{"compound": "Ga₂In₃As₃Sb₂", "space_group": "Imm2, #44", "method": "DFT-HSE06", "calculated band gap E_g [eV]": 0.20}
{"compound": "Mn₃SO₈", "space_group": "P2, #3", "method": "r²SCAN-L", "remark": "not the ground state", "magnetic moment [μ_B/atom]": 0.92}
{"compound": "Cd2FeHgTe4", "space_group": "Pmm2", "system": "+0.75% uniaxial strain along [010]", "method": "DFT-r2SCAN", "largest atomic spin magnetic moment [μ_B]": 3.429, "strain energy per atom [meV per atom]": 0.251, "uniaxial stress (tension positive) [GPa]": 0.321}
{"compound": "SmSc2O4Cl", "space_group": "P4/mmm", "method": "SOGGA", "average DOS within approximately ±0.2 eV of the Fermi level [states/eV per atom]": 0.582, "electron spin polarization in an energy window around E_F [%]": 100, "largest atomic spin magnetic moment [μ_B]": 4.961}
{"compound": "Cr2Cu2SbS6", "space_group": "C2/m", "system": "spins up-up-down", "method": "WC", "magnetic moment [μ_B/atom]": 0.13}
{"compound": "SnAg₂BeTe₄", "space_group": "P1, #1", "method": "r²SCAN-L", "remark": "doubtful: it includes the strain energy of another functional's geometry", "enthalpy of formation [eV/atom]": -0.18}
{"compound": "MnMg₆As₂", "space_group": "P-62m, #189", "method": "PET-OMat-S (machine-learned potential)", "remark": "without LO-TO splitting", "top zone-centre optical mode [1/cm]": 302}
{"compound": "NbLaCa₂O₆", "space_group": "C2/m, #12", "method": "SevenNet-0 (machine-learned potential)", "min. optical phonon freq. at Γ (imag. as negative) [1/cm]": 38.87}
{"compound": "CaAs", "space_group": "P-62m", "system": "+1% uniaxial strain along [0001]", "method": "DFT-r2SCAN", "strain energy per atom [meV per atom]": 0.772, "uniaxial stress (tension positive) [GPa]": 0.960}
{"compound": "Ta3NbO6", "space_group": "P-1", "system": "+2.4% uniaxial strain along [100]", "method": "DFT-PBEsol", "remark": "doubtful", "CBM effective mass [m_0]": 1.88}
{"compound": "Pd4CuIn5", "space_group": "P3m1", "system": "-2% biaxial strain in the (0001) plane", "method": "DFT-PBEsol", "V/N [Å³/atom]": 17.8}
{"compound": "PuSe2", "space_group": "P4/nmm", "method": "MS-B86bl", "remark": "doubtful: it includes the strain energy of another functional's geometry", "enthalpy of formation [eV/atom]": -1.30}
{"compound": "zinc telluride", "space_group": "F-43m, #216", "system": "under +2.4% shear between [110] and [001]", "method": "PBEsol+D3(BJ)", "directionally averaged hole effective mass (harmonic mean) [m_0]": 0.203, "strain energy per atom [meV per atom]": 1.624, "shearing stress (τ) [GPa]": 0.806, "experimental value": "unstrained ZnTe (F-43m): hole mass = 0.68 m_e"}
{"compound": "CaLi₂AsP", "space_group": "Fmm2, #42", "system": "Fmm2 configuration", "method": "PET-OMat-S (machine-learned potential)", "V/N [Å³/atom]": 18.2}
{"compound": "CoCrTe", "space_group": "Cmcm, #63", "system": "under an applied pressure of 4 GPa", "method": "optB86b-vdW", "average DOS within approximately ±0.2 eV of the Fermi level [states/eV per atom]": 0.569}
{"compound": "Al₃InP₃Sb", "space_group": "Pmm2, #25", "system": "under uniaxial strain of +2% in the [001] direction", "method": "GW (G₀W₀@PBE)", "calculated band gap E_g [eV]": 1.39}
{"compound": "Fe₂BaAs₄O₁₄", "space_group": "C2/c, #15", "method": "MACE-MPA-0 (machine-learned potential)", "remark": "not the ground state", "incompressibility [GPa]": 38}
{"compound": "VCr₂CdO₆", "space_group": "R3, #146", "system": "under uniaxial strain of +3% in the [11-20] direction", "method": "MACE-MPA-0 (machine-learned potential)", "V/N [Å³/atom]": 11.2}
{"compound": "GaSnAgF₆", "space_group": "P3, #143", "method": "rev-vdW-DF2", "enthalpy of formation [eV/atom]": -2.20}
{"compound": "lanthanum iron oxide", "space_group": "Imma, #74", "method": "PET-OMat-S (machine-learned potential)", "incompressibility [GPa]": 154, "experimental value": "LaFeO3 (Pnma): bulk modulus = 170 GPa (powder, 290 K, high-pressure neutron diffraction to 5.5 GPa)"}
{"compound": "NiCo₃S₆", "space_group": "R-3, #148", "method": "PET-OMat-S (machine-learned potential)", "elastic stiffness coefficient c44 [GPa]": 38.82, "Poisson's ratio (Voigt–Reuss–Hill average)": 0.274, "polycrystalline longitudinal sound velocity [km/s]": 5.365, "polycrystalline shear wave velocity [km/s]": 2.996, "θ_D from elastic constants [K]": 403.9}
{"compound": "Cu₃TiZr₂", "space_group": "P4/mmm, #123", "method": "PBEsol+DMFT", "largest local d moment surviving at long times in the paramagnet [μ_B]": 0.458, "largest unscreened (instantaneous) d-shell local moment [μ_B]": 1.711, "quasiparticle mass enhancement factor m*/m_b": 1.141}
{"compound": "ZnSnCdSe₃", "space_group": "P3m1, #156", "method": "DFT-PBEsol", "average DOS within approximately ±0.2 eV of the Fermi level [states/eV per atom]": 0.129}
{"compound": "uranium boron carbide", "space_group": "Cmcm, #63", "system": "(001) in-plane biaxial strain of +0.8%", "method": "DFT-r2SCAN", "longest B bond length in the first coordination shell [angstrom]": 1.581, "ε_⊥ (normal to the (001) plane) [%]": -0.657}